{"formula": "antifluorite Li2S", "sg": "Fm-3m", "case": "(111) surface, 16.4 Å film", "xc": "PBEsol", "electron affinity (EA) [eV]": 1.17}
{"formula": "eta-AuSn4", "sg": "Ccce", "case": "(001) surface, 6.5 Å film", "xc": "PBEsol", "electronic density of states near the Fermi level (within about 0.2 eV) [states/eV per atom]": 0.544}
{"formula": "ordered In0.5Ga0.5N", "sg": "R-3m, #166", "xc": "PET-MAD-S 1.6 (machine-learned potential)", "E_form [eV/atom]": -0.02}
{"formula": "Sn3SSe5", "sg": "Cm", "case": "sheet, 1 layer", "xc": "LDA", "theoretical band gap E_g [eV]": 0.74, "observed": "bulk Sn3SSe5 (alloy, P-3m1): optical gap = 1.41 eV (300 K, piezoreflectance)"}
{"formula": "HfPtS2Te2", "sg": "Pm, #6", "xc": "PBE+D3(BJ)", "a [angstrom]": 6.021, "unit-cell edge length b [angstrom]": 3.764, "c [angstrom]": 6.120, "mass density [g cm⁻³]": 8.306, "average distance from each atom to its closest neighbor [angstrom]": 2.529, "interaxial angle β in the conventional cell [°]": 92.79}
{"formula": "GaSe", "sg": "P63/mmc", "xc": "PBE", "a [angstrom]": 3.836, "c [angstrom]": 6.767, "mass density [g cm⁻³]": 5.726, "average distance from each atom to its closest neighbor [angstrom]": 2.787, "smallest interatomic separation [angstrom]": 2.787, "observed": "GaSe (hexagonal): density = 5.03 g/cm³ (300 K)"}
{"formula": "D023 zirconium trialuminide", "xc": "PBE", "electronic density of states near the Fermi level (within about 0.2 eV) [states/eV per atom]": 0.272}
{"formula": "SnScSbTe4", "case": "neutral vacancy on the tellurium sublattice (V_Te) (next to 3 Sb) in a sheet, 28-atom cell", "xc": "HSE06", "remark": "doubtful", "electron work function [eV]": 4.24}
{"formula": "Sc2Y (11-20) surface", "sg": "R-3m, #166", "case": "5.0 Å film", "xc": "PET-OMAD-S (machine-learned potential)", "E_surf [J/m2]": 1.12}
{"formula": "YB2C2", "sg": "P4/mbm", "xc": "r²SCAN", "electronic density of states near the Fermi level (within about 0.4 eV) [states/eV per atom]": 0.167, "isotropic shear modulus μ (Hill approximation) [GPa]": 129.6, "modulus of elasticity (Hill average) [GPa]": 314.7, "C11 [GPa]": 523.7, "C12 [GPa]": 215.5, "C13 [GPa]": 39.14, "observed": "shear modulus = 87 GPa (polycrystal), Young's modulus = 207 GPa (polycrystal)"}
{"formula": "GaAl3B2N6", "sg": "Cm, #8", "case": "neutral vacancy on the aluminum sublattice (V_Al) (site 2 of 3), 36-atom cell, from the pure elements", "xc": "r²SCAN", "remark": "doubtful: it includes the strain energy of another functional's geometry", "E_form [eV]": 7.98}
{"formula": "double perovskite tricalcium tungstate", "case": "chlorine-for-oxygen substitution (Cl_O) (site 3 of 3), 8.33% Cl", "xc": "r²SCAN", "total magnetic moment per cell [Bohr magnetons]": 1, "maximum site-projected spin moment [Bohr magnetons]": 0.680}